CoCu2, (001) film, about 11 Å thick | DFT-r2SCAN | net magnetic moment 0.6 μB per atom
B2 CoFe | DFT-PBE | net magnetic moment 2.3 μB per atom [lab value: saturation moment per atom = 2.35 μB (CsCl type (B2), atomically ordered)]
ordered Hf₀.₅Ti₀.₅Si, (010)-oriented film, ~10 Å thick, indexed on the ordered crystal's axes, outermost Hf replaced by Zr | RPBE | net magnetic moment 0.1 μB per atom
L10 FePd in P4/mmm | AM05 | net magnetic moment 1.7 μB per atom [lab value: Fe0.5Pd0.5 (alloy, Fm-3m): saturation moment per atom = 1.604 μB]
KFe₂As₂ (101) in I4/mmm, thickness t = 3.6 Å | DFT-PBEsol | net magnetic moment 0.9 μB per atom
Co₃Au (111) in Pm3̄m, thickness t = 6.3 Å | DFT-PBE | net magnetic moment 1.3 μB per atom
Heusler TiCo₂Sn in Fm3̄m | DFT-PBEsol | net magnetic moment 0.5 μB per atom [lab value: saturation moment per atom = 0.472 μB (Heusler, L2_1)]
RhPd₂, (0001)-oriented film, approximately 14 Å thick, {111} in cubic notation, with copper replacing the outermost palladium | DFT-PBE | net magnetic moment 0.3 μB per atom
Li₂VAlO₄ (100) in Pmmn, thickness t = 10.1 Å | DFT-PBEsol | net magnetic moment 0.2 μB per atom
Cu₄Mn₂SiGeS₈ in Pm | DFT (LDA) | net magnetic moment 0.6 μB per atom
Fe₃Co₂Al in P4/mmm | DFT-PBE | net magnetic moment 1.7 μB per atom
B2 PdMn | WC | net magnetic moment 2.2 μB per atom
L10 NiFe (110) in P4/mmm, thickness t = 10.5 Å | DFT-PBE | net magnetic moment 1.7 μB per atom
CrTaO4 in Cmmm, (100) surface, 9.7 Å film | AM05 | net magnetic moment 0.5 μB per atom
HfVS₄, freestanding sheet | PW91 | net magnetic moment 0.2 μB per atom
FeNiB₂, (010)-oriented film, ~9 Å thick, indexed on the ordered crystal's axes, outermost Fe replaced by Mn | DFT (LDA) | net magnetic moment 0.1 μB per atom
CaFe₂P₂ (100) in I4/mmm, thickness t = 7.6 Å | DFT-r2SCAN (remark: doubtful) | net magnetic moment 0.2 μB per atom
LiErO2 in I41/amd | DFT-PBE | net magnetic moment 0.8 μB per atom
B2 NiMn (110), thickness t = 8.1 Å | WC | net magnetic moment 2.2 μB per atom
Fe₂Co₄Ni, (100)-oriented film, ~10 Å thick, indexed on the ordered crystal's axes, outermost Co replaced by Ir | DFT-r2SCAN | net magnetic moment 1.8 μB per atom
MoCo₃ (111) in Pm3̄m, thickness t = 4.1 Å | DFT-r2SCAN (remark: doubtful) | net magnetic moment 0.7 μB per atom
Fe₂PtNi in Pmmm | DFT-PBE | net magnetic moment 1.7 μB per atom
FeNiB (110) in Fmmm, thickness t = 3.6 Å | DFT-PBEsol | net magnetic moment 0.8 μB per atom
PtNi2 in Immm, (100) surface, 5.3 Å film | vdW-DF-C09 | net magnetic moment 0.6 μB per atom